DFT results

Ag₅Al₆O₁₂ in P-62m by r²SCAN (remark: the magnetic order is undecided) -> net magnetic moment μ 0.02 μB/atom
MgNiIr₅CdB₂ in P4₂/mnm by r²SCAN (remark: the magnetic order is undecided) -> net magnetic moment μ 0.13 μB/atom
GaSCl in P3c1 by HSE -> calculated min. direct gap 3.95 eV
Al₃AsS₃ in C222₁ by r²SCAN+rVV10 -> density 2.72 g cm⁻³, E_hull (compound itself excluded from the hull) 39 meV atom⁻¹, cohesive energy of the solid 4.39 eV atom⁻¹
LiScZr₁₁O₂₃ in P1, (001) surface plane by r²SCAN -> surface energy 1.27 J m⁻²
NiMnF₈ in I-4 by HSE -> calculated band gap Eg 2.76 eV
CaFe3Ni2 in P6/mmm by r²SCAN -> net magnetic moment μ 1.61 μB/atom
TiRhGe in Pnma by r²SCAN -> elastic shear modulus 76 GPa, Young's modulus of elasticity 200 GPa
SiNF in P-3m1 by vdW-DF-cx -> mean atomic volume 12.0 Å³/atom
RhZnAl₂ in Cmme, (011) surface plane by r²SCAN -> work function Φ 4.46 eV
SnWO₄ (stannous tungstate) in Pnma by r²SCAN -> elastic shear modulus 8 GPa, Young's modulus of elasticity 19 GPa
K₂Bi(BO₃)(CO₃) in R-3m by r²SCAN+rVV10 -> DOS effective mass of electrons mde 1.24 m_e, valence-band DOS effective mass 3.11 m_e, smallest vertical gap to the next band up among states near the conduction band edge 0.37 eV, electron effective mass in the lightest direction 0.53 m_e, largest principal value of the conduction-band effective mass tensor 0.83 m_e, magnitude of the exchange splitting of the conduction band edge 0.00 eV
Ti₁₆N₂₁ in C2/m by r²SCAN -> bulk modulus K 226 GPa
CaIn3 in Pm-3m, interstitial H by MS2 (remark: in a cell of 8 atoms) -> Eb of one added H atom -0.44 eV, ΔV_rel(H_i) 7.0 Å³
Rb₄SrCl₆ in R-3c by r²SCAN+rVV10 -> density 2.94 g cm⁻³, E_hull (compound itself excluded from the hull) 18 meV atom⁻¹, cohesive energy of the solid 3.64 eV atom⁻¹
Cs₂Ba₃Mo₃Re₂O₂₀ in I4₁/a by r²SCAN -> mean atomic volume 18.3 Å³/atom
massicot (lead monoxide) by the study of doping limits (r²SCAN+rVV10, against HSE06's band edges) -> p-type doping limit above the VBM 0.65 eV, n-type doping limit below the CBM -0.04 eV
Cs₄Mg₃As₂S₂ in Cccm by HSE06+D3 -> calculated band gap Eg 2.70 eV
CuMgZnTe₃ in C2/m, (104) surface plane by r²SCAN+rVV10 -> surface energy 0.28 J m⁻²
Rh₆InAl₄Sn in Amm2 by r²SCAN -> bulk modulus K 186 GPa
Ag₂Al₆AsP₃S₄ in Pmc2₁ by HSE06 with spin-orbit coupling where it matters, averaged at 300 K, over all directions -> HSE06 mean hole effective mass mh* 0.65 m_e
Ta₁₇Zn₅ in P2/m, (001) surface plane by r²SCAN -> work function Φ 4.35 eV
CaMgAsN3 in Cc by HSE -> calculated band gap Eg 4.21 eV
zinc-blende BP in F-43m by HSE -> mean atomic volume 11.6 Å³/atom; vs experimental value: volume 11.68 Å³/atom (diffraction)
PtSbTe4 in P2/m by r²SCAN+rVV10 -> density 8.07 g cm⁻³, E_hull (compound itself excluded from the hull) 59 meV atom⁻¹, cohesive energy of the solid 3.36 eV atom⁻¹, density of states at the Fermi energy 0.39 per eV per atom
InReN2 in Imma by r²SCAN -> formation energy per atom 0.14 eV atom⁻¹
Lu6Y4Te15 in R-3c by r²SCAN+D4 -> bulk modulus K 50 GPa
IrPd₄Cu₉Ga₂ in Cmmm by r²SCAN -> net magnetic moment μ 0.00 μB/atom
PbHf₄SnN₃ in R3m by r²SCAN -> density 11.98 g cm⁻³, E_hull (compound itself excluded from the hull) 108 meV atom⁻¹, cohesive energy of the solid 6.36 eV atom⁻¹, density of states at the Fermi energy 0.31 per eV per atom
SrHf(BO₃)₂ in R-3 by r²SCAN+U, at the ground state's structure -> estimated depth of the Eu²⁺ 5d level below the conduction band minimum 0.64 eV
MnP-type FeP in Pnma, (011) surface by r²SCAN (remark: on (011), next to Fe) -> r2SCAN energy of H₂ fragments coadsorbed on neighboring sites 0.20 eV
NaHf2Ta4Bi2 in I4/mmm, (001) surface by PET-MAD, on structures that it relaxed and DFT didn't (remark: on (001), next to Hf and Ta) -> co-adsorption energy of neighbouring H₂ fragments from a machine-learning interatomic potential at its own optimised geometries 0.11 eV